Crystal, Symmetry, System, Theory, Remark, Result, experiment
Ta2Zr2CN, #10, -, GGA-PBEsol, -, D_calc 10.75 g/cc; average distance from each atom to its closest neighbor 2.204 Å; a-axis lattice constant 5.074 Å; cell length b 3.167 Å; c-axis length 5.481 Å; average distance from the Ta site to its 3 nearest neighbors 2.178 Å, -
CuPtTe4, #10, -, WC, -, DOS near E_F (about ±0.4 eV) 0.539 states/eV per atom, -
ordered InP0.75Sb0.25, #121, -, M06-SX, -, calculated minimum direct band gap 0.942 eV, -
Al3PdZr3Si2, #189, -, GGA-PBEsol, -, C33 209.6 GPa; C44 97.36 GPa; VRH Poisson's ratio 0.310; aggregate compressional wave velocity V_P 6.260 km/s; polycrystalline transverse sound velocity 3.285 km/s; Debye temperature from elastic constants 428.1 K, -
SiC, #187, pressure: 4 GPa, BEEF-vdW, -, average volume per atom 13.1 A^3/atom, SiC (R3m) at ambient pressure: volume = 10.33 Å³/atom (diffraction)
ordered Hf0.5Zr0.5S2, #10, under biaxial strain of -2.4% in the (001) plane, r2SCAN+D3(BJ), -, d_max from S to its first coordination shell 2.567 Å; lattice strain Δd/d_0 of the (001) planes 0.651 %, -
LaAgCdP2, P3m1, -, PET-OMAD-S (machine-learned potential), without LO-TO splitting, top zone-centre optical mode 275 1/cm, -
CuRu2Y3, #123, -, GGA-PBEsol, -, average volume per atom 19.4 A^3/atom, -